crystal & symmetry & case & measured & method & remark & result \\
\hline
Fe3Si (triiron silicide) & Fm-3m, cubic & neutral V_Fe center (next to 8 Fe), 32-atom host supercell & - & AM05 & - & DOS within ~0.4 eV of EF 1.004 states/eV per atom; near-EF spin polarization 14.43 %; total magnetic moment per cell 29.95 μB; maximum local spin moment 2.456 μB \\
Sc3InN4 & I4/mmm & (100) surface, 6.8 Å film & - & DFT (r2SCAN) & - & electron affinity 2.43 eV \\
Y2PF3 & Cmmm, orthorhombic & - & - & DFT (r2SCAN) & - & cell length a 7.933 Å; unit cell dimension b 8.615 Å; c-axis length 4.193 Å \\
rock-salt lead(II) sulfide & - & - & shear modulus = 34.3 GPa (treated as isotropic solid), Young's modulus = 71.5 GPa (galena), C11 = 124 GPa (galena, 298 K), C12 = 28.9 GPa (galena, 298 K), C44 = 24.8 GPa (cubic), Poisson's ratio = 0.28 (galena, isotropic mean value for mineral) & DFT (PBEsol) & - & Voigt–Reuss–Hill shear modulus 34.17 GPa; Hill-averaged Young's modulus 86.29 GPa; elastic modulus C11 150.8 GPa; elastic modulus C12 15.40 GPa; elastic modulus C44 20.80 GPa; νH 0.263 \\
VAlO3 & R-3 & - & - & DFT (PBEsol) & - & cell length a 4.842 Å; c-axis length 13.64 Å; density 4.531 g/cm3; mean NN distance 1.881 Å; shortest interatomic contact 1.856 Å \\
W & Im-3m & (111) surface, 7.4 Å film & work function = 4.38 eV (single crystal, (111) face, Richardson plot slope, thermionic emission) & DFT (LDA) & - & WF 4.60 eV \\
WSiC2(11-20) surface & R3m, rhombohedral & 9.3 Å thin film & - & PBE+rVV10L & doubtful: it includes the strain energy of another functional's geometry & specific surface energy 2.25 J m⁻² \\
ZnAg & R-3m, rhombohedral & - & ZnAg (Pm-3m): volume = 15.72 Å³/atom (diffraction) & DFT (PBEsol) & - & cell volume per atom 15.3 Å³ per atom \\
ordered Sn0.5Ge0.5Te0.75Se0.25 & Cm, monoclinic & - & - & MACE-MPA-0 (machine-learned potential) & - & Voigt–Reuss–Hill shear modulus 12.77 GPa; Hill-averaged Young's modulus 32.97 GPa; max. Γ phonon freq. (computed cell) 159.0 1/cm; νH 0.291; longitudinal sound velocity vl (polycrystalline) 2.708 km/s; polycrystalline transverse sound velocity 1.470 km/s \\
B20 rhodium germanide(001) surface & P213, cubic & 12.1 Å thin film & - & DFT (LDA) & - & DOS within ~0.2 eV of EF 0.505 states/eV per atom \\
ordered Cd0.5Zn0.5Te0.75Se0.25 & Fmm2, orthorhombic & - & - & hybrid DFT (HSE06) & - & calculated band gap Eg 1.51 eV \\
MoTaN2 & P-3m1, trigonal & - & - & DFT (PBEsol) & - & bulk modulus B 364 GPa \\
Pb3C2Ge(11-20) surface & P3m1, trigonal & 8.0 Å thin film & - & DFT (r2SCAN) & - & electron affinity 4.22 eV \\
Cd2HgS2Se(11-20) surface & P3m1, trigonal & 6.3 Å thin film & - & DFT (PBEsol) & - & mean NN distance 2.497 Å; slab thickness d between the centres of the outermost atoms 4.679 Å; shortest interatomic contact 2.455 Å \\
ZnSiN2 (zinc silicon nitride) & R3m, rhombohedral & (11-20) face, 9.2 Å thin film & - & PET-MAD-S 1.6+D3(BJ) (machine-learned potential) & - & specific surface energy 1.46 J m⁻² \\
LiI (lithium iodide) & Fm-3m, cubic & (110) face, 8.5 Å thin film & - & DFT (PBE) & - & specific surface energy 0.14 J m⁻² \\